Calculated properties

formula, symmetry, case, functional, remark, mean atomic volume [Å3/atom], experimental value
C15 HfW₂, -, -, PBEsol, -, 17.9, volume 18.16 Å³/atom (diffraction)
Be1 Pb1 Se3 Sn1, P3m1, -, PET-OMAD-S (machine-learned potential), -, 24.4, -
calcium bismuthide, P3̄m1, -, PET-OMAD-S (machine-learned potential), -, 33.8, -
Ca4 O1 Se3, Pm3̄m, -, PBEsol, -, 23.0, -
delafossite copper gallium oxide, R3̄m, at 10 GPa, PET-OMAD-S (machine-learned potential), -, 10.3, CuGaO2 (R-3m) at ambient pressure: volume 11.32 Å³/atom (diffraction)
gamma-magnesium silver antimonide, -, -, LDA, -, 21.9, MgAgSb (I-4c2): volume 22.27 Å³/atom (diffraction)
fluorite-type platinum dialuminide, -, +1.6% biaxial strain in the (110) plane, EAM (force field), -, 16.8, unstrained PtAl2 (Fm-3m): volume 17.20 Å³/atom (diffraction)
zinc-blende aluminum antimonide, -, -1.5% uniaxial strain along [110], revPBE+D3, -, 29.5, unstrained AlSb (F-43m): volume 28.86 Å³/atom (diffraction)
B2 ScAg, Pm3̄m, -, PBEsol, -, 19.3, volume 19.86 Å³/atom (diffraction)
gold, Fm3̄m, -, PBE, -, 18.2, volume 16.96 Å³/atom (diffraction)
zinc-blende BeSe, F-43m, -, PBE+D3, -, 17.0, -
NaI, Fm-3m, at 1 GPa, PBEsol, -, 31.1, NaI (Fm-3m) at ambient pressure: volume 33.90 Å³/atom (diffraction)
ordered Sc₀.₅In₀.₅N, P4̄m2, +2% biaxial strain in the (001) plane, PET-OMAD-S (machine-learned potential), -, 15.0, -
NaTlO2, R-3m, -3% biaxial strain in the (0001) plane, PET-MAD-S 1.6 (machine-learned potential), -, 12.9, -
beta-cristobalite silica, I4̄2d, at 2 GPa, PBEsol, -, 13.9, SiO2 (P3121) at ambient pressure: volume 12.58 Å³/atom (diffraction)
Be3 Te4 Zn1, P4̄3m, -, PET-OMAD-S (machine-learned potential), -, 23.6, -
C1 Mo1 N1 Ta1, P4/mmm, -, PBEsol, -, 10.4, -
orthorhombic silicon disulfide, Ibam, -, PBE+D3(BJ), -, 23.6, volume 24.65 Å³/atom (diffraction)
wurtzite silicon carbide, -, at 4 GPa, MEAM (force field), -, 10.2, SiC (P63mc) at ambient pressure: volume 10.34 Å³/atom (diffraction)
potassium, Im3̄m, +2% uniaxial strain along [110], MACE-MPA-0 (machine-learned potential), -, 75.2, unstrained K (Im-3m): volume 75.62 Å³/atom (diffraction)
L12 ScGa₃, -, -, PBEsol, -, 16.6, volume 17.17 Å³/atom (diffraction)
K3AuO, Pm-3m, -, MACE-MPA-0 (machine-learned potential), -, 29.3, volume 28.78 Å³/atom (diffraction)
C2 Si1 Ta1, P4̄m2, -, PBEsol, -, 12.1, -
face-centered cubic hafnium, -, -, LDA, -, 20.8, Hf (P63/mmc): volume 22.35 Å³/atom (diffraction)
rock-salt quicklime, Fm3̄m, -, PBEsol, doubtful, 13.6, "volume 13.97 Å³/atom (293 K, diffraction)"
hexagonal ReB2, P63/mmc, at 4 GPa, PET-MAD-S 1.6 (machine-learned potential), -, 9.0, ReB2 (P63/mmc) at ambient pressure: volume 9.08 Å³/atom (diffraction)
ordered BeTe₀.₂₅S₀.₇₅, P4̄3m, -, PBEsol, -, 16.0, -
PtS, P42/mmc, -1.5% biaxial strain in the (001) plane, PBE, -, 18.8, unstrained PtS (P42/mmc): volume 18.36 Å³/atom (diffraction)
BN, F-43m, -, r2SCAN+rVV10, -, 5.9, volume 5.91 Å³/atom (diffraction)
Ca1 Ge2 Rh2, I4/mmm, -, LDA, -, 17.1, -
zinc-blende aluminum arsenide, -, -, r2SCAN, -, 22.9, volume 22.67 Å³/atom (diffraction)
zinc oxide, F4̄3m, +2.4% biaxial strain in the (001) plane, Tersoff (force field), -, 11.9, "unstrained ZnO (P63mc): volume 11.90 Å³/atom (293 K, diffraction)"